tetragonal perovskite SRO (space group I4/mcm, No. 140) | DFT-PBE | cell volume per atom: 12.4 A^3/atom [lab value: SrRuO3 (Pnma): volume = 12.08 Å³/atom (diffraction)]
Ga3PAs2 (space group P63mc), +1.6% biaxial strain in the (10-10) plane | DFT-PBEsol | directionally averaged hole effective mass (harmonic mean): 0.103 m0 | energy relative to the unstrained structure: 4.992 meV per atom | mean in-plane normal stress in the tension-positive convention: 2.422 GPa